Simulation summary

PBEsol run on NbIrTiAl (F-43m), on the lattice of NbIrCuAl finished: total magnetic moment per atom = 0.47 μB/atom
r²SCAN+rVV10 run on Bi1 Ir1 La1 O6 (P312) finished: total magnetic moment per atom = 0.11 μB/atom
LDA run on D03 Fe3Ge, +1% biaxial strain in the (110) plane finished: total magnetic moment per atom = 1.29 μB/atom; vs experimental value: unstrained Fe3Ge (Fm-3m): saturation moment per atom = 1.323 μB (saturation magnetisation)
PBEsol run on ZrVCu (Imma), on the lattice of ZrVIr finished: total magnetic moment per atom = 0.14 μB/atom
r²SCAN+D3(BJ) run on I6 V1 Zr1 (P-31m), at 2 GPa (remark: not the ground state) finished: total magnetic moment per atom = 0.38 μB/atom
r²SCAN+D3(BJ) run on Br6 V1 Zr1 (P-31m) finished: total magnetic moment per atom = 0.00 μB/atom
r²SCAN run on A15 Fe, +1.2% biaxial strain in the (001) plane finished: total magnetic moment per atom = 2.70 μB/atom; vs experimental value: unstrained Fe (Im-3m): saturation moment per atom = 2.221 μB
optB88-vdW run on Ni1 Pt7 (Fm-3m) (remark: doubtful) finished: total magnetic moment per atom = 0.22 μB/atom